Simulation summary

1. CrTa4NbSi6 (space group P2/m, monoclinic): HISS volume 17 A^3/atom
2. copper germanium sulfide (space group Imm2, orthorhombic), at 10 GPa: GGA-PBEsol volume 17 A^3/atom
3. ZrHf3Se8 (space group R-3m, rhombohedral): rev-vdW-DF2 volume 26 A^3/atom
4. C16H6S6 (space group C2/c, monoclinic): PET-MAD-S 1.6+D3(BJ) (machine-learned potential) volume 13 A^3/atom; vs measured: volume 12.73 Å³/atom (160 K, diffraction)